First-principles data

Formula	Space group	System	Theory	Remark	Result	measured
Al₄MoNi₅	No. 123	+1.5% biaxial strain in the (001) plane	r²SCAN	-	lattice constant a 2.826 Å; lattice constant c 15.07 Å; density 6.859 g/cm³; mean distance to the nearest neighbour 2.482 Å; shortest distance from Ni to its first shell of neighbours 2.455 Å; longest distance from Ni to its first shell of neighbours 2.911 Å	-
C₃Hf₂Ru₂	No. 12	+0.75% uniaxial strain along [001]	r²SCAN	-	lattice constant a 10.61 Å; lattice constant b 3.223 Å; lattice constant c 5.380 Å; density 11.33 g/cm³; mean distance to the nearest neighbour 2.115 Å; shortest distance from Hf to its first shell of neighbours 2.263 Å	-
tantalum phosphide	No. 109	-	r²SCAN	-	lattice constant a 3.322 Å; lattice constant c 11.42 Å; density 11.16 g/cm³; mean distance to the nearest neighbour 2.527 Å; shortest distance from P to its first shell of neighbours 2.527 Å; longest distance from P to its first shell of neighbours 2.535 Å	a = 3.318, c = 11.347 Å (body-centered tetragonal), density = 11.15 g/cm³ (tetragonal)
Ni8AuInSn2	P3m1	at 8 GPa	r²SCAN	-	lattice constant a 4.120 Å; lattice constant c 10.49 Å; density 10.97 g/cm³; mean distance to the nearest neighbour 2.492 Å; shortest distance from In to its first shell of neighbours 2.621 Å; longest distance from In to its first shell of neighbours 3.069 Å	-
Cr₂Mo₄Ta₃	No. 164	-	r²SCAN	-	lattice constant a 4.448 Å; lattice constant c 8.115 Å; density 12.31 g/cm³; mean distance to the nearest neighbour 2.667 Å; shortest distance from Ta to its first shell of neighbours 2.684 Å; longest distance from Ta to its first shell of neighbours 2.782 Å	-
NaGaTe2	P-4m2	+0.5% biaxial strain in the (001) plane	HSE06	-	lattice constant a 4.310 Å; lattice constant c 7.435 Å; density 4.183 g/cm³; mean distance to the nearest neighbour 2.755 Å; shortest distance from Te to its first shell of neighbours 2.654 Å; longest distance from Te to its first shell of neighbours 2.654 Å	-
Cu₂Se₃Si	No. 9	-	r²SCAN	-	lattice constant a 6.678 Å; lattice constant b 11.73 Å; lattice constant c 6.680 Å; density 5.246 g/cm³; mean distance to the nearest neighbour 2.322 Å; β of the conventional cell 108.5 °	a = 6.669, b = 11.797, c = 6.633 Å (single crystal, single-crystal X-ray diffraction, on the paper's own axes), density = 5.237 g/cm³ (β, monoclinic, X-ray density)
CaO₈SrY₄	No. 38	-	r²SCAN	-	lattice constant a 11.00 Å; lattice constant b 3.333 Å; lattice constant c 11.07 Å; density 4.999 g/cm³; mean distance to the nearest neighbour 2.266 Å	-
IrNi5CuAu	Immm	-	PBEsol	-	lattice constant a 5.105 Å; lattice constant b 5.245 Å; lattice constant c 7.096 Å; density 13.04 g/cm³; mean distance to the nearest neighbour 2.549 Å	-
C₁₄H₁₀N₄O₄	No. 2	at 0.5 GPa	HSE06+D3	-	lattice constant a 3.666 Å; lattice constant b 7.464 Å; lattice constant c 12.19 Å; density 1.532 g/cm³; mean distance to the nearest neighbour 1.138 Å; shortest distance from N to its first shell of neighbours 1.154 Å	C14H10N4O4 (P-1): a = 3.684, b = 7.582, c = 12.451 Å (single crystal, 298 K, single-crystal X-ray diffraction, on the paper's own axes)
Ag2In2GaSn3	C222	-1% biaxial strain in the (100) plane	r²SCAN	doubtful: the k-mesh, or the interpolation on it, may be too coarse	lattice constant a 6.268 Å; lattice constant b 8.845 Å; lattice constant c 6.690 Å; mean distance to the nearest neighbour 3.134 Å; shortest distance from Ga to its first shell of neighbours 3.134 Å; longest distance from Ga to its first shell of neighbours 3.345 Å	-
Mg₆Pt₅Rh	No. 65	-	r²SCAN	-	lattice constant a 4.324 Å; lattice constant b 12.99 Å; lattice constant c 6.504 Å; density 11.13 g/cm³; mean distance to the nearest neighbour 2.697 Å; shortest distance from Mg to its first shell of neighbours 2.690 Å	-
hP12-tungsten diboride	No. 194	-	r²SCAN	-	lattice constant a 3.010 Å; lattice constant c 13.97 Å; density 12.45 g/cm³; mean distance to the nearest neighbour 1.936 Å	a = 2.981 Å (powder, 300 K, X-ray diffraction); WB2 (hexagonal): density = 12.75 g/cm³
AlCr₈	No. 139	-	r²SCAN	-	lattice constant a 8.566 Å; lattice constant c 2.829 Å; density 7.087 g/cm³; mean distance to the nearest neighbour 2.405 Å; shortest distance from Cr to its first shell of neighbours 2.316 Å; longest distance from Cr to its first shell of neighbours 2.986 Å	-
CuRu₂Ti₃	No. 123	-	r²SCAN	-	lattice constant a 3.067 Å; lattice constant c 9.200 Å; density 7.852 g/cm³; mean distance to the nearest neighbour 2.650 Å; shortest distance from Ti to its first shell of neighbours 2.643 Å; longest distance from Ti to its first shell of neighbours 2.665 Å	-
SrCuTiH6	F-43m	-	PBEsol	-	lattice constant a 7.405 Å; density 3.354 g/cm³; mean distance to the nearest neighbour 1.900 Å	-
Sn8Ge3Si5	Pm	-	r²SCAN	-	lattice constant a 8.587 Å; lattice constant b 4.240 Å; lattice constant c 12.82 Å; density 4.936 g/cm³; mean distance to the nearest neighbour 2.545 Å; β of the conventional cell 109.4 °	-
Al₂MgO₆Sn	No. 164	-	r²SCAN+D3(BJ)	-	lattice constant a 3.079 Å; lattice constant c 13.43 Å; density 4.414 g/cm³; mean distance to the nearest neighbour 1.874 Å	-
C₃₀H₁₅IN₉	No. 1	at 1 GPa	rVV10	-	lattice constant a 6.790 Å; lattice constant b 7.330 Å; lattice constant c 13.49 Å; density 1.715 g/cm³; mean distance to the nearest neighbour 1.188 Å; shortest distance from I to its first shell of neighbours 2.107 Å	C30H15IN9 (P1): a = 7.168, b = 7.629, c = 13.68 Å (single crystal, 293 K, single-crystal X-ray diffraction, on the paper's own axes)
PtPd3Ni4	I4/mmm	+3% biaxial strain in the (001) plane	PBEsol	-	lattice constant a 3.884 Å; lattice constant c 13.62 Å; density 12.11 g/cm³; mean distance to the nearest neighbour 2.581 Å; shortest distance from Pd to its first shell of neighbours 2.581 Å; longest distance from Pd to its first shell of neighbours 2.746 Å	-
CdHg₅S₂Te₄	No. 156	-	PBEsol	-	lattice constant a 4.458 Å; lattice constant c 21.87 Å; density 7.454 g/cm³; mean distance to the nearest neighbour 2.697 Å	-
AgF₆TlV	No. 216	-	r²SCAN	-	lattice constant a 8.510 Å; density 5.143 g/cm³; mean distance to the nearest neighbour 2.046 Å; shortest distance from V to its first shell of neighbours 1.856 Å; longest distance from V to its first shell of neighbours 1.856 Å	-
Ba₂Ga₂MnO₆	No. 166	at 5 GPa	r²SCAN	-	lattice constant a 5.713 Å; lattice constant c 16.33 Å; density 6.100 g/cm³; mean distance to the nearest neighbour 2.040 Å	-
C7H3ClN2O2	P-1	at 6 GPa	r²SCAN+D3(BJ)	-	lattice constant a 6.688 Å; lattice constant b 6.575 Å; lattice constant c 7.362 Å; density 2.091 g/cm³; mean distance to the nearest neighbour 1.218 Å; shortest distance from N to its first shell of neighbours 1.154 Å	C7H3ClN2O2 (P-1): a = 7.226, b = 7.761, c = 7.797 Å (single crystal, 294 K, single-crystal X-ray diffraction, on the paper's own axes)